{"formula": "Hf3TiPt6", "sg": "Amm2, no. 38", "xc": "PBEsol", "volume [Å3/atom]": 17}
{"formula": "CsCo2S2", "sg": "I4/mmm, no. 139", "xc": "PBEsol", "volume [Å3/atom]": 19}
{"formula": "Ca4Ag4Te4I3Cl", "sg": "Cm, no. 8", "xc": "r2SCAN+D3(BJ)", "volume [Å3/atom]": 31}
{"formula": "ZnScAlSnN4", "sg": "Pm", "xc": "PET-OMat-S (machine-learned potential)", "volume [Å3/atom]": 13}
{"formula": "Bi4TeSe5", "sg": "Cm, no. 8", "xc": "rVV10", "volume [Å3/atom]": 31}
{"formula": "Zr4Si5Ge3", "sg": "Cm", "xc": "r2SCAN+SOC", "volume [Å3/atom]": 17}
{"formula": "Ba2Mg5Ag5", "sg": "Pmmm, no. 47", "xc": "PBEsol", "volume [Å3/atom]": 24}
{"formula": "Ca2Pd4InSn", "sg": "P-3m1, no. 164", "xc": "r2SCAN", "volume [Å3/atom]": 21}
{"formula": "NiTa2O6", "sg": "P42/mnm", "experimental value": "volume = 11.33 Å³/atom (diffraction)", "xc": "PET-OMat-S (machine-learned potential)", "volume [Å3/atom]": 12}
{"formula": "LuAlF6", "sg": "Fm-3m, no. 225", "xc": "r2SCAN", "volume [Å3/atom]": 15}
{"formula": "HfZr3Se8", "sg": "P1, no. 1", "xc": "WC", "volume [Å3/atom]": 22}
{"formula": "NaCl-type lanthanum arsenide", "experimental value": "volume = 29.09 Å³/atom (diffraction)", "xc": "MS-PBEl", "volume [Å3/atom]": 30}
{"formula": "Pb8Se3S3Te2", "sg": "F222, no. 22", "xc": "r2SCAN", "volume [Å3/atom]": 30}
{"formula": "Cs2BaCd2Se4", "sg": "C2/m", "xc": "r2SCAN", "volume [Å3/atom]": 36}
{"formula": "Mo6Ag", "sg": "Fmmm", "xc": "r2SCAN", "volume [Å3/atom]": 16}
{"formula": "WNiP", "sg": "P-62m, no. 189", "xc": "MACE-MPA-0 (machine-learned potential)", "volume [Å3/atom]": 12}
{"formula": "Ta3Sn", "sg": "Pm-3n", "experimental value": "volume = 18.36 Å³/atom (diffraction)", "xc": "WC", "volume [Å3/atom]": 18}
{"formula": "CaAg2GeS4", "sg": "I222", "xc": "HSE06", "volume [Å3/atom]": 22}
{"formula": "alpha-LiNbWO6", "experimental value": "volume = 11.29 Å³/atom (diffraction)", "xc": "PBEsol", "volume [Å3/atom]": 11}
{"formula": "Sc3ZrO", "sg": "Cm, no. 8", "xc": "r2SCAN", "volume [Å3/atom]": 19}
{"formula": "GeCr2VSeS5", "sg": "P1, no. 1", "xc": "PBEsol", "volume [Å3/atom]": 17}
{"formula": "TiCrAs", "sg": "P-62m, no. 189", "xc": "PBEsol", "volume [Å3/atom]": 14}
{"formula": "Fe3As", "sg": "P6_3/mmc, no. 194", "xc": "r2SCAN", "remark": "doubtful", "volume [Å3/atom]": 13}
{"formula": "CdHgAsBr", "sg": "Pmma, no. 51", "xc": "rVV10", "volume [Å3/atom]": 32}
{"formula": "hexagonal indium(III) nitride", "experimental value": "volume = 15.39 Å³/atom (diffraction)", "xc": "MACE-MPA-0+D3(BJ) (machine-learned potential)", "volume [Å3/atom]": 16}
{"formula": "ZrSn2S6", "sg": "P-31m, no. 162", "xc": "HSE06+D3", "volume [Å3/atom]": 24}
{"formula": "Pt6AlIn", "sg": "Fm-3m, no. 225", "xc": "SevenNet-0 (machine-learned potential)", "volume [Å3/atom]": 16}
{"formula": "HgAs2", "sg": "P-3m1", "xc": "PET-OMAD-S+D3(BJ) (machine-learned potential)", "volume [Å3/atom]": 21}
{"formula": "Y2Si3", "sg": "C2/m", "xc": "r2SCAN", "volume [Å3/atom]": 20}
{"formula": "RuCo2Ni2", "sg": "C2/m, no. 12", "xc": "PBEsol", "volume [Å3/atom]": 11}
{"formula": "U2O2Cl5", "sg": "Cmmm", "xc": "r2SCAN", "volume [Å3/atom]": 27}
{"formula": "VIr8", "sg": "I4/mmm, no. 139", "xc": "r2SCAN", "volume [Å3/atom]": 14}